Simulation summary

compound & space group & system & theory & remark & result & expt. \\
\hline
In2CrO6 & P-31m & +3% strain applied along the [0001] axis & PBEsol0 & - & calculated band gap 2.1 eV & - \\
CdTiO2Te & P4/mmm & - & DFT (r2SCAN) & - & density of states within about 0.2 eV of the Fermi level 0.212 states/eV per atom & - \\
TiWO5 & I4mm & - & DFT-PBE & doubtful & mean electron mass 0.39 electron masses & - \\
Ge2SiN4 & Imma & ε_biax = -1% in the (001) plane & HSE06@PBE & - & calculated band gap 3.4 eV & - \\
Si3C2Ge & Cmc21 & at 8 GPa & PET-MAD-S 1.6 (machine-learned potential) & - & volume 12 Å³ per atom & - \\
GeZr4O10 & I4/mmm & - & rigid-ion Morse (force field) & - & volume 11 Å³ per atom & - \\
GeV2Te4 & I-4m2 & lattice parameters set to GeSb2Te4 values & DFT-PBEsol & - & mean distance to the nearest neighbour 2.787 Å; mean distance from the V site to its 6 nearest neighbours 2.927 Å & - \\
rock salt tin monoselenide & - & - & DFT (r2SCAN) & - & volume 27 Å³ per atom & volume = 27.27 Å³/atom (diffraction) \\
Zr3TiPt4Si4 & Pm & ε_biax = -1% in the (001) plane & DFT-PBEsol & - & energy relative to the unstrained cell 3.669 meV/atom; mean in-plane stress, positive in tension -3.782 GPa & - \\
cinnabar-type mercury telluride & - & - & PET-OMat-S+D3(BJ) (machine-learned potential) & without LO-TO splitting & top optical phonon 167 cm⁻¹ & HgTe (zinc blende, F-43m): highest zone-centre phonon = 116 cm⁻¹ (film, 1.5 K, resonant Raman scattering) \\
ScCu2PS2 & I4/mmm & - & PET-OMAD-S (machine-learned potential) & - & volume 18 Å³ per atom & - \\
CuGaW2O8 & P2 & ε_biax = +3% in the (001) plane & PET-MAD-S 1.6+D3(BJ) (machine-learned potential) & - & volume 11 Å³ per atom & - \\
rock salt nickel(II) oxide & - & at 20 GPa & rigid-ion Morse (force field) & - & volume 8 Å³ per atom & NiO (Fm-3m) at ambient pressure: volume = 9.11 Å³/atom (diffraction) \\
HfZrNi2Si4 & Pm & +1.5% biaxial strain in the (001) plane & DFT (LDA) & - & density of states within about 0.2 eV of the Fermi level 0.303 states/eV per atom; energy relative to the unstrained cell 4.749 meV/atom; mean in-plane stress, positive in tension 3.591 GPa & - \\
Zr5C2N3 & R-3m & -0.75% biaxial strain in the (0001) plane & DFT-PBE & - & volume 12 Å³ per atom & - \\
PdAu & R-3m & - & EAM (force field) & - & lowest optical phonon at the zone centre (negative if imaginary) 69.95 cm⁻¹ & - \\